First-principles data

Compound	Space group	System	Theory	Remark	Volume per atom [A^3/atom]	observed
wurtzite BeO	No. 186	-1% isotropic strain within the (101̄0) plane	Tersoff (force field)	-	7.3	unstrained BeO (P63mc): volume = 6.90 Å³/atom (diffraction)
In₇P₂As₃Sb₂	No. 160	-	r2SCAN	-	29.5	-
LiHfIrGe	F-43m	-	LDA	-	14.5	-
Pb₂CGe	No. 115	-	PET-OMat-S (machine-learned potential)	-	25.9	-
Hf₂Zr₂CN₃	No. 47	-	PBEsol	-	11.8	-
NiPt₃Al	No. 8	-	r2SCAN	-	14.0	-
scheelite-type YAsO₄	-	-	MACE-MPA-0 (machine-learned potential)	-	12.2	YAsO4 (I41/amd): volume = 12.40 Å³/atom (diffraction)
L21 MnPd₂In	-	-	TPSS	-	16.1	-
Ba3Lu2S6	I4/mmm	-	vdW-DF2	-	31.1	-
Nb₄Cu₃	No. 191	-	MACE-MPA-0 (machine-learned potential)	-	15.5	-
TaPdAl	No. 107	-	SOGGA	-	15.1	-
trigonal LiNbO₃	-	+1% isotropic strain within the (0001) plane	BLYP	-	11.5	unstrained LiNbO3 (R3c): volume = 10.62 Å³/atom (293 K, diffraction)
Pb₃Zn₂S₅	No. 166	-	PBEsol	-	21.4	-
YAt₃	No. 63	-	r2SCAN+D3(BJ)	-	40.0	-
Sn₃C	No. 186	-	rev-vdW-DF2	-	25.2	-
BaHfIrAl	No. 216	-	OFR2	-	19.9	-
Sr₂Ru₄SiGe₃	No. 38	-	vdW-DF2	-	21.0	-
pyrite-type RuO₂	-	-	MACE-MPA-0 (machine-learned potential)	-	10.0	RuO2 (P42/mnm): volume = 10.45 Å³/atom (diffraction)
ordered MgBr₀.₅I₁.₅	No. 6	-	r2SCAN+D3(BJ)	-	32.7	-
Sc₃Ti₃Ru₂Al₄	No. 139	-	HISS	-	16.4	-
ScZrRuRh	P4mm	-	PBEsol	-	16.6	-
Sr₂ZnO₂Cl₂	No. 12	-	r2SCAN	-	20.3	-
Na3AgLi2Sb2	P3m1	-	PET-OMat-S (machine-learned potential)	-	24.3	-
Mn₂GaC	No. 12	-	PBEsol	doubtful: it relaxed to a cell whose proportions differ from the given one's by over 8%	10.7	-
NaICl₂	No. 15	+1% isotropic strain within the (001) plane	PBE0	-	32.4	-
Ag₃NiAl₄	No. 123	-	r2SCAN+rVV10	-	15.0	-
RhPt₃	No. 47	-	SevenNet-l3i5 (machine-learned potential)	-	15.3	-
Ta₄NbMo₇	No. 139	-	BEEF-vdW	-	16.7	-
Zr₂WTiSi₄	No. 6	-	MS-B86bl	-	16.0	-
alpha-AgGaO₂	No. 166	-	r2SCAN	-	12.0	AgGaO2 (Pna21): volume = 13.59 Å³/atom (293 K, diffraction)
SrScAg₂	No. 123	-	PET-OMAD-S (machine-learned potential)	-	23.3	-
Ca2Rh2Ag	Immm	-	HSE06	-	21.2	-